DFT results

Compound  Symmetry  Case  Functional  Remark  Result  experiment
TiO2-II  Pbcn  -1.2% uniaxial strain along [010]  mBEEF  -  strain energy E_s 1.706 meV atom⁻¹; stress along the uniaxial loading direction (positive for tension) -3.005 GPa  -
Li2GeSSe2  Imm2, No. 44  -  optB88-vdW  doubtful: it includes the strain energy of another functional's geometry  E_f -0.86 eV per atom  -
Ti4V  I4/m, No. 87  -  DFT (PBEsol)  -  E_f 0.08 eV per atom  -
Hg3Mg4Se7  R3, No. 146  -  r2SCAN meta-GGA  -  computed band-gap energy 1.36 eV  -
rocksalt SrO  Fm-3m, No. 225  -  r²SCAN+D4  -  computed band-gap energy 3.80 eV  band gap 5.7 eV
NaLi2LaP2  P-3m1, No. 164  -  HSE06 hybrid DFT  -  average electron effective mass 0.43 m_0  -
Ta2NbCN2  Cm, No. 8  -  DFT (PBEsol)  -  K_0 335 GPa  -
MgTlAsCl6  P312, No. 149  -  DFT-LDA  without LO-TO splitting  maximum zone-center phonon frequency (no LO-TO splitting) 323 cm-1  -
Ca2Sb2O7  C2/m, No. 12  -  MACE-MPA-0+D3(BJ) (machine-learned potential)  -  K_0 77 GPa  Ca2Sb2O7 (Imma): bulk modulus 154.6 GPa (295 K, high-pressure X-ray diffraction to 9.23 GPa)
Cs2TeS2  Cmc21  -  HSE06 hybrid DFT  -  m_h* (harmonic average over directions) 3.810 m_0  -
Mg3La2Ag  Pmm2, No. 25  -  PET-OMAD-S (machine-learned potential)  -  volume 26.0 Å3/atom  -
HfTiOS  R3m, No. 160  -  vdW-DF3-opt1  -  computed band-gap energy 0.00 eV  -
In3AsO4  P63, No. 173  -  r2SCAN meta-GGA  -  average electron effective mass 0.51 m_0  -
Ga3BP4  P-4m2, No. 115  (001) biaxial strain, ε = +2.25%  DFT-LDA  without LO-TO splitting  maximum zone-center phonon frequency (no LO-TO splitting) 621 cm-1  -
orthorhombic BaSi2  -  uniaxial strain ∥ [001]: +1.5%  DFT (PBEsol)  doubtful  ε_s 20.4  -
ScTiCo4  F-43m, No. 216  -  r2SCAN meta-GGA  -  N(E) within ~0.2 eV of E_F 1.052 states/eV per atom  -
TaNiGa  F-43m  -  DFT (PBEsol)  -  E_f -0.36 eV per atom  -
LiCd2GaS4  I-42m  +1.5% biaxial strain in the (001) plane  DFT (PBEsol)  -  computed band-gap energy 1.98 eV  -
AgNCO  P21/m, No. 11  (001) in-plane biaxial strain of +2%, no out-of-plane cell relaxation  rVV10  -  strain energy E_s 1.482 meV atom⁻¹; direction-averaged in-plane stress σ_ip (positive for tension) 0.748 GPa  -
ordered Sb2S0.5Se2.5  C2/m, No. 12  -  r²SCAN+D3(BJ)  -  N(E) within ~0.2 eV of E_F 0.101 states/eV per atom  -
KNaLiAs  R3m  -  HSE06 hybrid DFT  -  computed minimum vertical band gap 0.567 eV  -
NaZnSH  R-3m, No. 166  at the lattice parameters of NaZnSeH  r2SCAN meta-GGA  -  ε_s 11.5  -
ordered In0.8Al0.2P  R3m, No. 160  -  HISS  -  average electron effective mass 0.13 m_0  -
Cs2Na2Mg4As3P  I4mm  at 8 GPa  DFT (PBEsol)  without LO-TO splitting  maximum zone-center phonon frequency (no LO-TO splitting) 383 cm-1  -